How well do first-principles methods describe β-GaS (P63/mmc)?

### Hole mobility at 300 K
| source | value | notes |
|---|---|---|
| PBEsol on HSE06 bands with spin–orbit coupling | 67.76 cm²/(V s) | calculated |
| AMSET without the carriers' screening of phonons (r2SCAN's bands fitted to HSE06's, with spin-orbit coupling) | 84 cm²/(V s) | calculated |
| measured | 80 cm²/(V s) | 295 K |
| measured | 5 cm²/(V s) | single crystal, 298 K, Hall mobility, p-type, under illumination, photo-Hall effect |

### Electron mobility at 300 K
| source | value | notes |
|---|---|---|
| PBEsol on HSE06 bands with spin–orbit coupling | 45.21 cm²/(V s) | calculated |
| measured | 12 cm²/(V s) | Hall mobility |